First-principles data

[hybrid DFT (HSE06)] BaScSn [P4/nmm], (100) surface, 5.0 Å film: density of states N(E) averaged over approximately EF ± 0.2 eV = 1.103 states/eV per atom
[r²SCAN+rVV10] LiMgFeO3 [C2], neutral Li vacancy, 36-atom cell: calculated largest Eg near the Fermi energy = 0.908 eV, calculated energy gap between occupied and unoccupied states = 0.000 eV
[DFT (LDA)] (11-20)-oriented Ca1 Ni1 Si2 surface [P63/mmc], 3.8 Å slab: work function = 4.1 eV
[TPSS] Ge7 Sn5 [P2], neutral vacant tin site (site 4 of 4), 24-atom cell, Sn-rich growth conditions (remark: doubtful: it includes the strain energy of another functional's geometry): formation energy E_f = 2.1 eV
[DFT (LDA)] (001)-oriented Ag2 Cl1 F2 surface [Fddd], 9.5 Å slab: density of states N(E) averaged over approximately EF ± 0.2 eV = 0.632 states/eV per atom
[DFT (r2SCAN)] (001)-oriented thallium(I) astatide surface [Fm-3m], 3.5 Å slab: IP = 5.3 eV
[B1WC] Pt1 S1 Se3 Te1 [P1] (remark: doubtful: it includes the strain energy of another functional's geometry): formation energy referenced to the C2/m phases of PtTeSe4 and PtTeS4 = 1.322 meV atom⁻¹
[hybrid DFT (HSE06)] YbPtGe [Pnma], (001) surface, 11.2 Å film: calculated VBM–CBM gap = 0.0 eV [measured: bulk YbPtGe (Pnma): band gap 0 eV (a metal, no gap)]
[r²SCAN+rVV10] (101)-oriented Co1 Pd1 Zr4 surface [P4/mcc], 4.1 Å slab: surface energy σ = 2.0 J m⁻²
[hybrid DFT (HSE06)] Sn2HfF8, Ga substituting for Sn in a sheet, 1 in 8: energy of substitution = 1.0 eV
[r²SCAN+D3(BJ)] K1 O6 Ru1 Te1 [P312], neutral native ruthenium interstitial, 27-atom cell, chemical potentials of the pure elements (remark: not the ground state; doubtful: it includes the strain energy of another functional's geometry): formation energy E_f = -0.5 eV
[DFT-PBEsol] Ga1 Mn1 Si1 [I4/mmm], neutral vacant gallium site, 30-atom host supercell: density of states N(E) averaged over approximately EF ± 0.4 eV = 0.689 states/eV per atom
[DFT-PBEsol] (110)-oriented Al4 Co3 Cu1 surface [P4/mmm], 8.0 Å slab: surface energy σ = 2.1 J m⁻²
[MACE-MPA-0 (machine-learned potential)] Co2 Mo1 Rh3 Ru1 Ta1 [Pm]: polycrystalline shear modulus in the Voigt-Reuss-Hill approximation = 125.3 GPa, Hill-averaged Young's modulus = 326.2 GPa, largest normal-mode wavenumber at the simulation cell's Brillouin-zone center = 238.5 cm⁻¹, formation energy referenced to the Amm2 phases of TaMoRuCo5 and TaMoRuRh5 = 17.75 meV atom⁻¹, ν_VRH = 0.302, vL (polycrystal) = 6.035 km/s
[hybrid DFT (HSE06)] GaAl4P4As [Cm], neutral P vacancy (site 1 of 4), 30-atom cell: calculated energy gap between occupied and unoccupied states = 0.000 eV
[DFT (r2SCAN)] Bi1 Ca1 Pd1 [F-43m]: formation energy per atom = -0.8 eV atom⁻¹
[DFT-PBEsol] Ag2 Mn1 Pd9 [P4/mmm], copper at the palladium position (site 1 of 4), 1/18 substitution: energy of substitution = 0.0 eV
[PET-MAD-S 1.6 (machine-learned potential)] Nb6 Zn7 [R-3m], tungsten at the niobium position (15-fold site), 1/24 substitution: energy of substitution = 0.7 eV
[DFT-PBEsol] CuAl2-type Ta2Ni: single-crystal elastic constant C33 = 401.2 GPa, single-crystal elastic constant C44 = 94.55 GPa, ν_VRH = 0.328, vL (polycrystal) = 4.815 km/s, vt (polycrystal) = 2.433 km/s, Debye temperature from elastic constants = 327.8 K
[SCAN+rVV10] Al8 Co4 Sc1 [I4/mmm]: density of states N(E) averaged over approximately EF ± 0.4 eV = 0.610 states/eV per atom
[DFT (r2SCAN)] Ba5Ca [P-62m], (10-10) surface, 12.8 Å film (remark: doubtful: the cells may differ in a second way, such as a distortion that only some of them made, so their differences needn't come from the stated change): mean NN distance = 4.274 Å, geometric slab thickness excluding atomic radii = 11.64 Å, min. internuclear distance = 4.226 Å
[MGGAC] Al2 Co3 Fe1 [P4/mmm], iridium at the cobalt position (8-fold site), 1/12 substitution: density of states N(E) averaged over approximately EF ± 0.4 eV = 0.239 states/eV per atom, spin polarisation of the electronic states near the Fermi level = 26.63 %, net magnetic moment of the simulation cell (spin only) = 21.39 μ_B, maximum local spin moment = 3.041 μ_B
[r²SCAN+rVV10] Sc4FeGa3 [P4/mmm], (110) surface, 6.8 Å film (remark: doubtful: it includes the strain energy of another functional's geometry): surface energy σ = 1.5 J m⁻²
[DFT-PBEsol] Mo5 Nb2 Ti1 [I4/mmm], tantalum at the titanium position, 1/4 substitution: energy of substitution = -0.1 eV
[hybrid DFT (HSE06)] Ag3 In1 O8 P2 [C2/m]: V/N = 13 Å³/atom
[HISS] (010)-oriented Mg2 Se3 Te1 Zn2 surface [Cm], 4.2 Å slab (remark: doubtful: it includes the strain energy of another functional's geometry): surface energy σ = 0.3 J m⁻²
[DFT (r2SCAN)] Ac4CoCl5 [Immm], (100) surface, 4.0 Å film: mean NN distance = 2.769 Å, geometric slab thickness excluding atomic radii = 2.623 Å, min. internuclear distance = 2.483 Å
[DFT-PBEsol] (010)-oriented Bi2 Ge2 Se5 surface [Cm], 8.6 Å slab: calculated VBM–CBM gap = 0.2 eV
[HLE16] Ba1 Ca1 O6 Sc1 Ta1 [F-43m] (remark: doubtful): mh* (harmonic average over directions) = 1.677 m0
[r²SCAN+SOC] Al1 Ga1 Hf1 [P4/nmm]: calculated VBM–CBM gap = 0.0 eV
[N12] (11-20)-oriented As1 Au1 La1 surface [P63/mmc], 4.4 Å slab: density of states N(E) averaged over approximately EF ± 0.2 eV = 0.735 states/eV per atom
[DFT (r2SCAN)] (110)-oriented Cu4 Pt1 Rh1 surface [P4/mmm], 5.7 Å slab: density of states N(E) averaged over approximately EF ± 0.2 eV = 0.870 states/eV per atom